Co2PtCu in P4mm, on the lattice of Co2NiCu | DFT-PBEsol | theoretical energy gap: 0.00 eV
Cd2SeTe in P3m1, +4.5% shear strain between [0001] and [11-20] | vdW-DF2 | theoretical energy gap: 0.00 eV
HfWS3Se in R3m, on the lattice of TiWS3Se | HISS | theoretical energy gap: 0.00 eV
LaZnHfAs3 in P21/m, +1.2% uniaxial strain along [001] | hybrid DFT (HSE06) | theoretical energy gap: 0.00 eV
AgKMnTe2 in I-4m2 | DFT (r2SCAN) | theoretical energy gap: 1.76 eV
zirconium monogermanide in P63/mmc | DFT (r2SCAN) | theoretical energy gap: 0.00 eV [lab value: ZrGe (Pnma): band gap = 0 eV (metallic, no gap)]
indium gallium zinc oxide in R3m | PBEsol+D3 | theoretical energy gap: 1.31 eV [lab value: InGaZnO4 (phase not stated): band gap = 3.4 eV]
BeCdHg4Zn2Te8 in Cm | rSCAN | theoretical energy gap: 0.34 eV
Ni6SiSb in P4/mmm | WC | theoretical energy gap: 0.00 eV
ordered PtSn0.5Ge0.5Se in P21, -4.5% biaxial strain in the (001) plane, other dimensions held | hybrid DFT (HSE06) | theoretical energy gap: 1.02 eV
alpha-NbPd3, +2.4% biaxial strain in the (001) plane | DFT (LDA) | theoretical energy gap: 0.00 eV
ordered In0.4Ga0.6P0.8As0.2 in Cm, +2% uniaxial strain along [100], other dimensions held | hybrid DFT (HSE06) | theoretical energy gap: 1.48 eV
ScAgZn4 in P63mc | hybrid DFT (HSE06) | theoretical energy gap: 0.00 eV
Nb11Ta in Cmmm | r²SCAN+D3(BJ)-ATM | theoretical energy gap: 0.00 eV
FeSn2TaO8 in Immm | PBEsol+DMFT (remark: not the ground state) | theoretical energy gap: 2.50 eV
antifluorite dimagnesium germanide, +2% uniaxial strain along [001], other dimensions held | MN12-SX | theoretical energy gap: 0.67 eV [lab value: unstrained Mg2Ge (Fm-3m): band gap = 0.54 eV (polycrystal)]
HfZrSeO5 in Pm, -0.5% uniaxial strain along [010] | rev-vdW-DF2 | theoretical energy gap: 0.72 eV
hexagonal InGaO3 in P63/mmc | M06-HF | theoretical energy gap: 11.35 eV [lab value: InGaO3 (β-Ga2O3 type, C2/m): band gap = 3.3 eV (approximate)]
tetragonal caesium lead bromide, +1.2% biaxial strain in the (001) plane | WC | theoretical energy gap: 1.71 eV
C2H2N6O4 in P21/c, at 2 GPa | rVV10 | theoretical energy gap: 2.78 eV
BaRhIrSn2 in I-4m2 | DFT-PBEsol | theoretical energy gap: 0.00 eV
TiPt2S3Se3 in P3m1, -1.6% biaxial strain in the (0001) plane | HSE06+D3 | theoretical energy gap: 0.58 eV
Ti3CoPt2Si3 in P3m1, -2% biaxial strain in the (0001) plane | DFT (r2SCAN) | theoretical energy gap: 0.00 eV
Ba5TaSb3O15 in P3m1, on the lattice of Sr5TaSb3O15 | mBJ | theoretical energy gap: 2.53 eV
NbAlF3 in Pm-3m | DFT (r2SCAN) | theoretical energy gap: 0.00 eV
gurimite (barium orthovanadate), +0.5% uniaxial strain along [1-100] | hybrid DFT (HSE06) | theoretical energy gap: 5.33 eV [lab value: unstrained Ba3V2O8 (R-3m): band gap = 3.8 eV (powder, diffuse reflectance)]
Sr3Ta2O3S4 in P63 | hybrid DFT (HSE06) | theoretical energy gap: 0.00 eV
W4Pd in Fmmm | vdW-DF2 | theoretical energy gap: 0.00 eV
lanthanum orthotantalate in Cmc21, +0.75% shear strain between [001] and [100] | hybrid DFT (HSE06) | theoretical energy gap: 4.97 eV
Pt3Pd2In in Fddd, at 5 GPa | DFT-PBEsol | theoretical energy gap: 0.00 eV
In4PAsBiSb in Pm | hybrid DFT (HSE06) | theoretical energy gap: 0.00 eV
YCo2NiGa4 in R-3m, -1.5% uniaxial strain along [0001], other dimensions held | r²SCAN+rVV10 | theoretical energy gap: 0.00 eV